First-principles data

crystal & symmetry & system & experiment & theory & remark & result \\
\hline
ScGa2AlO6 (scandium gallium aluminum oxide) & R3, no. 146 & +3.6% shear deformation between [11-20] and [1-100] & - & DFT (PBE) & - & harmonic mean of the directional hole effective masses 1.918 m0; elastic strain energy 3.886 meV/atom; shear stress component 3.391 GPa \\
Ge2Y2Te5 & P-3m1 & +0.75% biaxial strain in the (0001) plane & - & rVV10 & - & elastic strain energy 0.788 meV/atom; ⟨σ_∥⟩ (tension positive) 0.522 GPa \\
AuAlO3 & C2/c & - & - & SCAN & - & calculated direct band gap 2.134 eV \\
FeAlO2Cl2 & - & atomically thin sheet & - & DFT (PBE) & not the ground state & near-Fermi-level density of states (DOS, window half-width ≈ 0.2 eV) 0.143 states/eV per atom; spin polarisation of the electronic states near the Fermi level -8.25 %; max. atomic spin moment m_s 4.092 Bohr magnetons \\
MoGeSi & I4mm, no. 107 & +1.5% biaxial strain parallel to (001) & - & DFT (PBEsol) & - & volume per atom 14 Å³/atom \\
Ni-Ag-In compound Ni2AgIn & P-6m2, no. 187 & - & - & DFT (PBEsol) & - & ΔH_f 0.1 eV atom⁻¹ \\
ScLa2AlO6 (scandium lanthanum aluminum oxide) & R3, no. 146 & - & - & r2SCAN meta-GGA & - & volume per atom 13 Å³/atom \\
Nb5As6 (niobium arsenide) & P63/mcm, no. 193 & - & - & PET-OMat-S (machine-learned potential) & - & elastic modulus C44 65.04 GPa; ν_H 0.287; polycrystalline longitudinal sound velocity 4.529 km/s; transverse wave speed c_T in a polycrystalline solid 2.474 km/s; Debye temperature (elastic) 307.6 K \\
ordered SrHf0.5Ti0.5O3 & P4/mmm, no. 123 & -1% [100] uniaxial strain & - & GLLB-SC & doubtful & harmonic mean of the directional hole effective masses 1.500 m0 \\
LiBr (lithium bromide) & Pm-3m, no. 221 & - & LiBr (rock salt, Fm-3m): band gap = 7.6 eV (mostly low-temperature values) & GW (G0W0@PBE) & - & calculated direct band gap 5.600 eV \\
Ga5AlN6 (gallium aluminum nitride) & Cm, no. 8 & -2.4% [010] uniaxial strain & - & DFT-LDA & - & electron effective mass 0.19 m0 \\
HgMgTe2 & P63mc & - & - & DFT (PBE) & - & ΔH_f -0.5 eV atom⁻¹ \\
Mn-Fe-Pt compound MnFe6Pt & Cmmm, no. 65 & under 1.5 GPa & - & PW91 & - & magnetic moment per atom 2.2 μB/atom \\
AgInPCl & P3m1, no. 156 & +4.5% biaxial strain parallel to (10-10) & - & PET-OMAD-S+D3(BJ) (machine-learned potential) & - & lowest optical phonon frequency at Γ (imaginary shown as negative) 28.46 1/cm \\
B2 TiNi & Pm-3m & - & TiNi (P21/m): volume = 13.64 Å³/atom (diffraction) & DFT (PBE) & - & volume per atom 14 Å³/atom \\
NbSi5C3Ge3 & P3m1, no. 156 & +1.2% biaxial strain parallel to (0001) & - & DFT (PBE) & - & calculated bandgap energy 0.0 eV \\
Si3CGe2 & P3m1 & -1.5% biaxial strain in the (10-10) plane & - & DFT (PBEsol) & - & near-Fermi-level density of states (DOS, window half-width ≈ 0.2 eV) 0.147 states/eV per atom; ⟨σ_∥⟩ (tension positive) -3.118 GPa \\
MnFe2 & Cmmm & - & - & MEAM (force field) & without LO-TO splitting & highest Γ-point phonon frequency 271 1/cm \\
K2LiVS4 (potassium lithium vanadium sulfide) & Fddd, no. 70 & -1% biaxial strain parallel to (001) & - & PBEsol+U & - & harmonic mean of the directional hole effective masses 1.797 m0 \\
In2Ga3TlSb6 (indium gallium thallium antimonide) & Pmm2, no. 25 & - & - & PET-OMat-S (machine-learned potential) & - & ΔH_f -0.1 eV atom⁻¹ \\
LaY5Al2O12 & Cm & - & - & HSE06@PBE & - & calculated bandgap energy 6.1 eV \\
HfZrO4 & C2/m & - & - & DFT (PBEsol) & - & unit-cell parameter a 11.83 Å; cell parameter along the b axis 3.566 Å; lattice constant c 6.177 Å; ρ_calc 8.638 g cm⁻³; average nearest-neighbor distance 2.174 Å; lattice parameter β (conventional cell) 100.0 deg \\
Si6C5Ge & P3m1, no. 156 & under 4.5 GPa & - & DFT (PBEsol) & - & near-Fermi-level density of states (DOS, window half-width ≈ 0.4 eV) 0.153 states/eV per atom \\
NaCl-type SnSe & - & -1.5% [001] uniaxial strain & - & DFT (PBEsol) & without LO-TO splitting & highest Γ-point phonon frequency 61 1/cm \\